Cu2FeGeS4 (I-42m) / PBE / volume: 18.8 Å³/atom; vs experiment: volume = 18.63 Å³/atom (diffraction)
Al₈Fe₅ (I4/mmm) / r2SCAN / volume: 13.9 Å³/atom
TlNO2 (Cmc21) / r2SCAN / volume: 17.6 Å³/atom
Ni₃Sb₂S₂ (C2/m) / r2SCAN / volume: 17.4 Å³/atom
LiVO₅P (Cmme) / r2SCAN+U / volume: 10.9 Å³/atom
GaHf₄P (P4/mcc) / r2SCAN / volume: 18.5 Å³/atom
ZnMn (I4₁22) / r2SCAN / volume: 14.1 Å³/atom; vs experiment: ZnMn (Pm-3m): volume = 14.47 Å³/atom (diffraction)
PtCr₃N (P4̄m2) / r2SCAN / volume: 12.4 Å³/atom